Computed values

Hf2ZrC3 [P-3m1] / PBE / average volume per atom: 13 Å³/atom
CaF2-type NiSi2 / PBEsol / average volume per atom: 13 Å³/atom [experiment: volume 13.17 Å³/atom (diffraction)]
rocksalt ScP [Fm-3m, No. 225] / PBE / average volume per atom: 19 Å³/atom [experiment: volume 18.74 Å³/atom (diffraction)]
Ti2CuAl [P4/mmm, No. 123] / EAM (force field) / average volume per atom: 16 Å³/atom